DFT results

DFT-r2SCAN run on orthorhombic Rh₂IrIn₃ (space group #71) finished: heat of formation = -0.40 eV atom⁻¹
DFT-r2SCAN run on orthorhombic Ca₃HfSnO₇ (space group #26) finished: volumetric mass density = 5.56 g/cm3, E_hull (compound itself excluded from the hull) = 31 meV per atom, E_coh per atom = 6.07 eV atom⁻¹
DFT-r2SCAN run on monoclinic Na₂HgGeO₄ (space group #15) finished: compression modulus = 59 GPa
DFT-r2SCAN run on K8Tl3Zn2F15 (space group I4mm) finished: heat of formation = -2.65 eV atom⁻¹
r²SCAN0 run on LaTaO4 (space group P2/c) finished: heat of formation = -3.58 eV atom⁻¹
DFT-HSE06 run on monoclinic RbGaSe₂ (space group #15) finished: calculated electronic band gap = 2.92 eV
DFT-r2SCAN run on cubic LiPt₃ (space group #221) finished: shear modulus = 92 GPa, Young's modulus (Y) = 241 GPa
DFT-r2SCAN run on CaMgCuH5 (space group Ama2) finished: net magnetic moment μ = 0.00 μB/atom
DFT-r2SCAN run on trigonal GdCu₁₈In₉Ga₈O₃₆ (space group #156) finished: compression modulus = 142 GPa
DFT-r2SCAN run on orthorhombic potassium ditungstate (space group #64) finished: heat of formation = -2.37 eV atom⁻¹
r²SCAN+rVV10 run on rhombohedral NaAcS₂ (space group #166) finished: net magnetic moment μ = 0.00 μB/atom
DFT-HSE06 run on olivine-type cadmium orthogermanate (space group #62) finished: atomic volume = 13.8 Å3/atom [experimental value: volume 13.54 Å³/atom (diffraction)]